DFT results

With r2SCAN, against HSE06's band edges, we obtain for interstitial H in B2AsP (space group Pna21) a donor ionization energy of 1.28 eV, a depth ΔE of the deepest defect level from the closer of Ec and Ev of 0.62 eV, an acceptor level above the VBM of 0.62 eV and an E_f(H_i⁺, EF = E_VBM) of 2.62 eV.
Calculations on Mg6TiO8 (space group P4332) with HSE06 hybrid DFT yield a theoretical energy band gap of 5.26 eV.
Calculations on Ti₈ON₄ (space group #115) with r2SCAN meta-GGA yield a crystal density of 5.05 g/cm3, an E_compound − E_competing phases of 53 meV atom⁻¹, a cohesive energy of 6.26 eV/atom and a DOS(EF) of 0.60 per eV per atom.
With r2SCAN+rVV10, we obtain for SrCaSiO4 (space group P21/c) a crystal density of 4.08 g/cm3, an E_compound − E_competing phases of 5 meV atom⁻¹ and a cohesive energy of 6.27 eV/atom. In experiments on SrCaSiO4 (α'L, Pna21), the density is 3.946 g/cm³ (X-ray density).
With r2SCAN+rVV10, we obtain for SrBi₂O₂F₄ (space group #139) a V/N of 15.3 Å³ per atom.
Calculations on ilmenite-type NiMnO₃ (element: Ni, temperature: 1200, vacancies: 2) with PET-OMat, by classical dynamics (remark: an upper limit) yield a log10 of the Ni tracer diffusion coefficient (or its upper bound) at 1200 K with 2% Ni vacancies, from MD with a universal interatomic potential of -7.89 cm²/s.
With r2SCAN meta-GGA, we obtain for the (100) facet of Li₈Mg (space group #139) a ΔE_ads of undissociated N₂ at the r²SCAN level of -1.28 eV.
With HSE06 hybrid DFT, we obtain for KBa₃Hf₂TaO₁₀ (space group #123) a theoretical minimum direct band gap of 2.30 eV.
With r2SCAN meta-GGA, we obtain for NbO(PO₄) (space group #85) a V/N of 12.1 Å³ per atom. Experimentally, it has a volume of 11.97 Å³/atom (298 K, diffraction).
Calculations on Ca₃Al₂Hf₂SiO₁₂ (space group #122) with r2SCAN meta-GGA yield a ΔHf of -3.51 eV/atom.
With r2SCAN meta-GGA, we obtain for SiC (space group P3) a crystal density of 3.21 g/cm3, an E_compound − E_competing phases of 25 meV atom⁻¹ and a cohesive energy of 6.42 eV/atom. In the lab, SiC (2H, P63mc) shows a density of 3.214 g/cm³ (293 K). In the lab, SiC (phase not stated) shows a cohesive energy of 295 kcal/mol (four-coordinate structure).
With r2SCAN meta-GGA, we obtain for the (011̄2) facet of BiScS₃ (space group #161) a surface energy per unit area of 0.39 J/m^2.
With r2SCAN meta-GGA, we obtain for NaHfAu₂ (space group #129) a bulk modulus of 31 GPa.
With r2SCAN meta-GGA, we obtain for ScHf₃ZrC₂N₃ (space group #65) a crystal density of 10.21 g/cm3, an E_compound − E_competing phases of 17 meV atom⁻¹, a cohesive energy of 7.55 eV/atom and a DOS(EF) of 0.20 per eV per atom.
With r2SCAN meta-GGA, we obtain for CaPdO3 (space group P21/m) a V/N of 11.3 Å³ per atom.
With r2SCAN meta-GGA, we obtain for orthorhombic Cs₂MoO₄ a crystal density of 4.35 g/cm3, an E_compound − E_competing phases of -165 meV atom⁻¹ and a cohesive energy of 4.91 eV/atom. Experimentally, it has a density of 4.38 g/cm³ (orthorhombic, 298 K).
With HSE06 hybrid DFT, we obtain for ScOI (space group #184) a V/N of 30.1 Å³ per atom.
With rev-vdW-DF2, we obtain for Sc2CCl2 (space group R-3m) a theoretical energy band gap of 0.82 eV.
Calculations on the (001) facet of InSb-IV (space group #63) with RPBE yield a surface energy per unit area of 0.14 J/m^2.
Calculations on the (111) surface of NbPt (space group Pmmn) with r2SCAN meta-GGA yield an E_vac − EF of 4.65 eV.
Calculations on InGa₃(BO₃)₄ (space group #14) with r2SCAN+rVV10 yield a total magnetic moment per atom of 0.00 Bohr magnetons per atom.
With r2SCAN+rVV10, we obtain for CdSnI₄ (space group #164) a ΔHf of -0.61 eV/atom.
With r2SCAN meta-GGA, we obtain for cubic Zr₂C (space group #227) a crystal density of 6.16 g/cm3, a cohesive energy of 7.07 eV/atom and a DOS(EF) of 0.288 per eV per atom.
Calculations on Pt₅Cd₃ (space group #139) with r2SCAN meta-GGA yield an elastic shear modulus of 58 GPa and an E-modulus of 158 GPa.